First-principles data

With DFT (LDA), we obtain for ordered In0.5Sc0.5N [R3m, #160] an atomic volume of 15 Å3/atom.
With DFT-PBE, we obtain for B2 RuTi an atomic volume of 15 Å3/atom. When it is measured, the volume is 14.42 Å³/atom (diffraction).